| Crystal | Theory | Result | observed |
|---|---|---|---|
| sphalerite (zinc(II) sulfide) | DFT-PBEsol | VRH shear modulus G 34.53 GPa; VRH Young's modulus 90.43 GPa; elastic stiffness c11 106.8 GPa; elastic stiffness c12 65.37 GPa; elastic stiffness c44 48.65 GPa; VRH Poisson's ratio 0.310 | shear modulus = 32.3 GPa (sphalerite, isotropic polycrystal average), Young's modulus = 74 GPa (polycrystal, CVD, treated at high temperature and pressure), C11 = 104.6 GPa (zincblende, 300 K), C12 = 65.3 GPa (zincblende, 300 K), C44 = 45.58 GPa (zincblende), Poisson's ratio = 0.318 (isotropic average of measured elastic constants) |
| rocksalt magnesia | DFT (LDA) | n<sub>e</sub> − n<sub>o</sub> 0.000 | - |